When a calcium substitutional on strontium (CaSr) (12-fold site) in Ruddlesden–Popper Sr3Ti2O7 (1 out of 12) is calculated with DFT-PBEsol, the calculated widest gap near the Fermi level is 1.932 eV and the calculated gap between filled and empty levels is 1.932 eV. As measured, undoped Sr3Ti2O7 (I4/mmm) has a band gap of 3.44 eV (powder, 295 K, diffuse reflectance). We ran MACE-MPA-0 (machine-learned potential) on HfZrTi4N6 (space group C2) and found that its shear modulus (Hill average) is 131.7 GPa, its Young's modulus (Hill average) is 336.2 GPa, its highest zone-centre vibration of the computed cell is 619.6 cm⁻¹, its energy of mixing from HfTi2N3 and ZrTi2N3 in the C2/c structure is -0.278 meV/atom, its Poisson's ratio (Hill average) is 0.277 and its longitudinal speed of sound in a polycrystal is 7.694 km/s. When chalcopyrite AgGaS2(110) (space group I-42d) (18.0 Å slab) is calculated with r²SCAN+D4, the surface energy is 0.6 J/m2. When a bismuth substitutional on platinum (BiPt) in a sheet of PtTe2 (1 out of 12) is calculated with DFT-PBE, the lattice constant a is 4.027 Å, the height between the outermost atoms is 3.125 Å, the mean distance from the doped site to its 6 nearest neighbours is 3.052 Å and the change in area per atom is 0.645 %. We ran WC on rock-salt PbTe(001) (space group Fm-3m) (16.1 Å slab) and found that its ionization energy is 4.6 eV. In the lab, PbTe (Fm-3m) shows an ionisation energy of 5 eV (photoemission threshold). When tetragonal double perovskite Sr2GaSbO6 is calculated with MACE-MPA-0+D3(BJ) (machine-learned potential), the volume is 12 Å³/atom. We ran DFT (LDA) on a neutral Mo vacancy (next to 6 S) in MoSSe (space group P-6m2) (under +0.8% of biaxial strain in the (0001) plane, 24-atom cell) (remark: doubtful: the moment doesn't fit the electron count, so bands are partly filled on this k-mesh) and found that its net spin moment of the cell is 1.163 μB and its largest spin moment on one atom is 0.179 μB. We ran HSE06@PBE on a two-dimensional crystal of PbGeS3 (space group P21/c) (2 layers thick) and found that its electron affinity is 3.7 eV. We ran PET-OMat-S (machine-learned potential) on fcc Al and found that its longitudinal speed of sound in a polycrystal is 6.408 km/s, its transverse speed of sound in a polycrystal is 3.140 km/s and its elastic Debye temperature is 413.1 K. In experiments on it, the longitudinal speed of sound is 6374 m/s, or 6.374 km/s (293 K), the transverse speed of sound is 3111 m/s (isotropic, derived from tabulated elastic moduli) and the Debye temperature is 390 K (fcc, 298 K). We ran PBE+D3 on CdInGaSe4 (space group I-4) and found that its mean electron effective mass is 0.12 m_e. We ran DFT-PBEsol on a (0001)-oriented film of ScHf3 (about 10 Å thick, with cadmium in place of the outermost hafnium) and found that its density of states within about 0.2 eV of the Fermi level is 0.974 states/eV per atom. When wurtzite InSb(10-10) (12.2 Å slab) is calculated with DFT-PBE, the surface energy is 0.3 J/m2. When CdZrS3 (space group R-3c) is calculated with DFT-PBE, the volume is 23 Å³/atom. We ran DFT-r2SCAN on γ-NaAlO2 and found that its formation energy is -2.8 eV/atom. Measurements on NaAlO2 (Pna21) find a formation enthalpy of -2.9468 eV/atom (298 K). We ran DFT-PBE on CaCN2(11-20) (space group R-3m) (3.7 Å slab) and found that its ionization energy is 5.4 eV. When GdPd3(111) (space group Pm-3m) (9.4 Å slab) is calculated with DFT-PBE (remark: doubtful), the density of states within about 0.2 eV of the Fermi level is 0.435 states/eV per atom and the spin polarisation near the Fermi level is 4.92 %. When S substituting for Cl in a sheet of YCl (12.5% S) is calculated with DFT-PBE (remark: doubtful), the density of states within about 0.4 eV of the Fermi level is 1.081 states/eV per atom. We ran DFT-r2SCAN on TaWC (space group P3m1) and found that its lattice constant a is 3.087 Å and its lattice constant c is 4.758 Å. We ran DFT-HSE06 on a two-dimensional crystal of ordered AsSbSe0.5Te2.5 (space group Pm) (2 layers thick) and found that its calculated smallest direct gap is 0.684 eV. When ordered Sr0.5Ca0.5SnO3 (space group Fm-3m) is calculated with SevenNet-l3i5 (machine-learned potential), the bulk modulus is 147 GPa. When Si2GeO6 (space group C2) is calculated with MACE-MPA-0 (machine-learned potential), the highest zone-centre vibration of the computed cell is 1084 cm⁻¹ and the energy of mixing from SiO2 and GeO2 in the P3221 structure is 8.072 meV/atom. We ran DFT (LDA) on a lead substitutional on gallium (PbGa) in ordered In0.5Ga0.5AlO3 (space group R3) (1 out of 4) and found that its net spin moment of the cell is 0.926 μB and its largest spin moment on one atom is 0.197 μB. We ran AM05 on VMoH(010) (space group Cm) (4.7 Å slab) and found that its surface energy is 3.1 J/m2. When rutile SnO2 (space group P42/mnm) is calculated with PET-OMAD-S (machine-learned potential), the volume is 12 Å³/atom. Measurements on it find a volume of 11.91 Å³/atom (diffraction). When BaAl2Te4(100) (space group I422) (16.9 Å slab) is calculated with DFT-HSE06, the electron affinity is 3.4 eV. We ran r²SCAN+rVV10 on neutral antisite molybdenum on the copper sublattice (MoCu) in WMoCuAl5 (space group P4/mmm) (32 atoms per supercell, pure elements as reference) (remark: doubtful: it includes the strain energy of another functional's geometry) and found that its formation energy is 1.6 eV. We ran DFT-PBEsol on TiTaCoAl3(010) (space group Amm2) (5.6 Å slab) and found that its density of states within about 0.2 eV of the Fermi level is 0.979 states/eV per atom, its spin polarisation near the Fermi level is 5.32 % and its largest spin moment on one atom is 0.238 μB. We ran DFT-PBE on a titanium substitutional on niobium (TiNb) in ordered Ta0.75Nb0.25As0.75P0.25 (space group C2) (1 out of 4) (remark: doubtful) and found that its substitution energy is -0.1 eV. We ran DFT-PBE on GaAl3B2AsP5 (space group Cm) and found that its hole mass (harmonic mean over directions) is 0.332 m_e and its energy of mixing from GaAl3B2P6 and GaAl3B2As6 in the Cm structure is -6.441 meV/atom. When ordered Zr0.5Ti0.5Si (space group Pmn21) is calculated with DFT-PBE, the formation energy is -0.8 eV/atom. We ran SevenNet-0 (machine-learned potential) on a copper substitutional on zirconium (CuZr) in ordered Hf0.5Zr0.5O2 (space group P-4m2) (1 out of 4) and found that its substitution energy is 10.8 eV. When face-centered cubic Ac(110) (11.7 Å slab) is calculated with DFT-PBEsol, the work function is 2.8 eV.